* Co4GeSi in P4/mmm, no. 123: MS0 (remark: doubtful) average volume per atom 13 Å^3/atom
* NbVW in P-3m1, no. 164, +1.8% shear deformation between [0001] and [1-100]: DFT-r2SCAN D(E) averaged from about 0.2 eV below to about 0.2 eV above E_F 1.102 states/eV per atom, strain energy per atom 0.764 meV/atom, τ_shear 0.941 GPa
* Ga4CN2O in I-42m, no. 121, same cell size and shape as Al4CN2O: B1WC theoretical E_g 3.2 eV
* B2NP in R3m, no. 160, ε_biax = +1.5% in the (0001) plane, all other strains zero: SOGGA strain energy per atom 5.990 meV/atom, half-trace of the in-plane stress tensor (compression negative) 7.594 GPa
* CuAuAl2S4 in I-4, no. 82: DFT-PBEsol theoretical smallest valence-to-conduction band gap at the same k-point 1.232 eV
* Cd2HgSSe2 in P3m1, no. 156: LAK CBM effective mass 0.08 m₀
* HfNbSe3Te in P3m1, no. 156: r2SCAN+rVV10 D(E) averaged from about 0.2 eV below to about 0.2 eV above E_F 0.497 states/eV per atom
* InGaAl2N4 in R3m, no. 160: rSCAN average volume per atom 12 Å^3/atom
* Y4PbGe7 in Cm, no. 8: DFT-r2SCAN (remark: doubtful) D(E) averaged from about 0.4 eV below to about 0.4 eV above E_F 0.396 states/eV per atom
* NiSi2 (nickel disilicide) in Fm-3m, no. 225, (110) biaxial strain, ε = -1.5%: HISS theoretical E_g 0.0 eV
* Lu2CuAl3 in Cm, no. 8: DFT-r2SCAN D(E) averaged from about 0.2 eV below to about 0.2 eV above E_F 0.553 states/eV per atom, Drude plasma energy ħω_p averaged over directions 3.990 eV, direction-averaged ρλ 15.18 10⁻¹⁶ Ω m²
* ScGe2 (scandium digermanide) in Cmcm, no. 63, +3.6% strain applied along the [001] axis: HISS theoretical E_g 0.0 eV; vs experiment: unstrained ScGe2 (Cmcm): band gap = 0 eV (a metal, no gap)
* Ti2NbGe2Si4 in C222: HSEsol D(E) averaged from about 0.2 eV below to about 0.2 eV above E_F 0.237 states/eV per atom
* CGeSi in C2/m, no. 12: DFT-r2SCAN average volume per atom 14 Å^3/atom
* AgScSiSe4 in I-4: r2SCAN+SOC average volume per atom 26 Å^3/atom
* YTi2AlC in P4/mmm: DFT-PBEsol average volume per atom 17 Å^3/atom
* MoAuZn in P4mm, no. 99: DFT-PBEsol wavenumber of the lowest-lying optical phonon at the Brillouin zone centre (negative if imaginary) 57.86 cm⁻¹
* Co2FeSi in Fm-3m, +0.75% biaxial strain in the (001) plane: DFT-PBEsol wavenumber of the lowest-lying optical phonon at the Brillouin zone centre (negative if imaginary) 221.5 cm⁻¹
* In3BN2P2 in Pm: optB86b-vdW D(E) averaged from about 0.2 eV below to about 0.2 eV above E_F 0.075 states/eV per atom
* Hf4LiCu in Cmmm, no. 65: DFT-HSE06 theoretical E_g 0.0 eV
* HfAuAl in F-43m, no. 216: AM05 m_h* (harmonic average over directions) 1.023 m₀
* YScGe2O7 in C2, no. 5, ε_biax = -2.4% in the (001) plane, all other strains zero: DFT-HSE06 theoretical E_g 6.2 eV
* RuRh4Co5 in P4/mmm: DFT-r2SCAN (remark: without LO-TO splitting) highest-frequency Γ mode without LO–TO splitting 246 cm⁻¹
* Zn4InGaO7 in P63/mmc, no. 194, +1% strain applied along the [1-100] axis: r2SCAN+D3(BJ)-ATM mean clamped-ion dielectric constant 4.159, long-wavelength refractive index n_∞ averaged over polarisation directions 2.039
* TiSi2O6 in C2, no. 5: DFT-HSE06 theoretical E_g 6.1 eV
* Ba3Ca3BiSb2H3 in R32, no. 155: DFT-r2SCAN m_h* (harmonic average over directions) 0.878 m₀, frequency of the highest optical mode at Γ in the computed cell 780.1 cm⁻¹, enthalpy of mixing ΔH_mix from the P-6m2 end members BaCaBiH and BaCaSbH 0.459 meV/atom
* KBaTi2O6 in Fm-3m, no. 225: DFT-r2SCAN D_calc 4.909 g cm⁻³, ⟨d_NN⟩ 2.146 Å, lattice constant a 7.927 Å, avg. NN distance at the Ti site (6 neighbors) 1.982 Å
* Y2VBiO8 in I-4m2, no. 119: DFT-PBEsol average volume per atom 14 Å^3/atom
* S (elemental sulfur) in P3221, no. 154, -0.75% strain applied along the [0001] axis: PET-OMat-S+D3(BJ) (machine-learned potential) (remark: doubtful: it relaxed to a cell whose proportions differ from the given one's by over 8%) wavenumber of the lowest-lying optical phonon at the Brillouin zone centre (negative if imaginary) 49.15 cm⁻¹
* NdNi4Ag in F-43m, no. 216: DFT-PBEsol (remark: doubtful) average volume per atom 14 Å^3/atom
* Ag2CdGeSeTe3 in Cm, +2% uniaxial strain along [100]: SG4 average volume per atom 30 Å^3/atom
* CdPbTeO6 in P312: DFT-HSE06 ΔH_f -0.9 eV atom⁻¹